Computed values

Hf6CN5 [C2/m], +1.6% uniaxial strain along [100], other dimensions held by DFT (PBE) → density of states within about 0.4 eV of the Fermi energy 0.268 states/eV per atom, strain-induced change in total energy 4.762 meV atom⁻¹, uniaxial stress (+ tensile, − compressive) 7.965 GPa
ordered In0.75Ga0.25As [R3m] by hybrid DFT (HSE06) → calculated E_g 0.32 eV; vs experimental value: In0.75Ga0.25As (alloy, F-43m): band gap = 0.57 eV (12 K, band-to-band photoluminescence peak)
HgPbSSe [R3m] by revPBE → calculated E_g 0.27 eV
L12 Pt3Zn [Pm-3m] by AM05 → density of states within about 0.2 eV of the Fermi energy 0.842 states/eV per atom, average electron speed at the Fermi level 4.534 10⁵ m/s
Ti2Nb2VN5 [R3m], +1.5% biaxial (0001) strain at constant perpendicular cell length by MACE-MPA-0 (machine-learned potential) → strain-induced change in total energy 8.012 meV atom⁻¹, mean biaxial stress (tension positive) 8.330 GPa
Sn3ZnS4 [P3m1] by DFT (LDA) → volume per atom 26.7 A^3/atom
Ta5ZrC3Si3 [Cm] by DFT (PBEsol) → volume per atom 14.0 A^3/atom
MgZn2Se3 [Imm2] by DFT (PBEsol) → calculated E_g 1.61 eV
TiTaNbC3 [I4mm] by DFT (r2SCAN) → a 3.137 Å, lattice constant c 13.29 Å, mass per unit volume 9.090 g cm⁻³, mean nearest-neighbour distance 2.176 Å, minimum distance from Ti to its nearest neighbors 2.186 Å, maximum distance from Ti to its first-shell neighbors 2.218 Å
Ti2CuAl [P4/mmm], +1% biaxial (001) strain at constant perpendicular cell length by DFT (r2SCAN) → calculated E_g 0.00 eV
ScGe2TaO6 [Fm-3m], at 4.5 GPa by DFT (PBE) (remark: doubtful) → harmonic mean of the directional hole effective masses 1.592 m_0
V2CSi [R-3m] by DFT (PBEsol) → average electron speed at the Fermi level 2.846 10⁵ m/s
Zr2AgIn [P4mm], in the unit cell of Ti2AgIn by DFT (PBEsol) → density of states within about 0.2 eV of the Fermi energy 0.737 states/eV per atom, average electron speed at the Fermi level 3.535 10⁵ m/s
SrAgBi [P63/mmc], +2.25% shear strain between [11-20] and [0001] by DFT (PBE) → strain-induced change in total energy 0.859 meV atom⁻¹, stress in shear 0.396 GPa
Sb2SSeI2 [Pmn21], ε = +2.4% along [010], all other strain components zero by PBE+D3(BJ) (remark: doubtful) → harmonic mean of the directional hole effective masses 2.011 m_0
HfTa2NbC4 [Pmm2] by DFT (LDA) (remark: doubtful: it includes the strain energy of another functional's geometry) → ΔE_f -0.77 eV per atom
calcite-type AlBO3 [R-3c], -1.5% (0001) biaxial strain by vdW-DF-C09 → volume per atom 7.8 A^3/atom; vs experimental value: unstrained AlBO3 (R-3c): volume = 7.91 Å³/atom (diffraction)
VNb2TaO8 [Cmm2], -1.5% (001) biaxial strain by SCAN → net spin moment 0.33 μB/atom
Pb2FeN2 [I4/mmm] by PET-OMat-S (machine-learned potential) (remark: doubtful: it includes the strain energy of another functional's geometry) → ΔE_f 0.61 eV per atom
Ba2TiSnO6 [Fm-3m] by DFT (r2SCAN) (remark: doubtful: it includes the strain energy of another functional's geometry) → ΔE_f -2.95 eV per atom
Cs2NaLaCl6 [P4/mmm], at 8 GPa by DFT (PBEsol) (remark: doubtful) → harmonic mean of the directional hole effective masses 3.342 m_0
rock-salt GeS [Fm-3m], at 2 GPa by PBE+SOC (remark: doubtful: the gap is so narrow that the bands may be crossed or inverted) → calculated lowest direct bandgap 0.070 eV; vs experimental value: GeS (Pnma) at ambient pressure: smallest direct gap = 1.7 eV (single crystal, 20 K, photoreflectance)
MgSiAs2 [Pna21] by PET-OMAD-S (machine-learned potential) (remark: without LO-TO splitting) → highest optical phonon frequency at Γ 400 cm^-1
ScSbTe3, atomically thin sheet by DFT (PBEsol) → VBM depth below vacuum 5.24 eV